Calculated properties

r2SCAN run on YCu6Si2 (space group P4/mmm) finished: net magnetization = 0.00 Bohr magnetons per atom
rev-vdW-DF2 run on WSiP3 (space group P63/mmc) finished: density = 5.63 g cm⁻³, energy relative to competing phases = 15 meV atom⁻¹
HSE06 run on BaLi2GeSe4 (space group I-42m) finished: calculated band-gap energy = 2.27 eV [measured: band gap = 2.4 eV (powder)]
r2SCAN+rVV10 run on Ga2MgSe2S2 (space group R-3m) finished: density = 4.07 g cm⁻³, energy relative to competing phases = -12 meV atom⁻¹, E_coh per atom = 3.82 eV per atom
phonons alone in r2SCAN, at 300 K run on TiFe (space group Pm-3m) finished: electron MFP at room temperature from r²SCAN = 37.9 nm
r2SCAN+rVV10 run on CsGe2Cl5 (301) surface (space group Pmn21) finished: surface energy γ = 0.17 J/m2
r2SCAN run on WMn2Si (space group Fm-3m) finished: calculated band-gap energy = 0.00 eV
r2SCAN run on PaRuGe (space group Cmcm) finished: Fermi velocity (RMS average) = 2.61 10⁵ m/s
r2SCAN run on ScNiAs (space group F-43m) finished: mean atomic volume = 16.2 A^3/atom
r2SCAN run on Mn5N3 (space group I4/mmm) finished: net magnetization = 0.00 Bohr magnetons per atom
r2SCAN+U run on MgNiO2 (space group Imma) (remark: without scattering by spins) finished: lattice thermal conductivity along the a axis at room temperature from the Boltzmann transport equation with r2SCAN+U = 38.48 W/m·K, b-axis κ_L at room temperature from the phonon BTE with r2SCAN+U = 38.34 W/m·K, κ_L along c at room temperature (r2SCAN+U, phonon BTE) = 35.48 W/m·K, phonon thermal conductivity κ_ph in the direction where it is highest, from the Boltzmann equation with r2SCAN+U at room temperature = 38.48 W/m·K, average lattice thermal conductivity of the isotopically pure crystal at room temperature (BTE, r2SCAN+U) = 38.39 W/m·K
r2SCAN+rVV10 run on InZn2OF5 (space group P21) finished: density = 5.34 g cm⁻³, energy relative to competing phases = 80 meV atom⁻¹, E_coh per atom = 3.93 eV per atom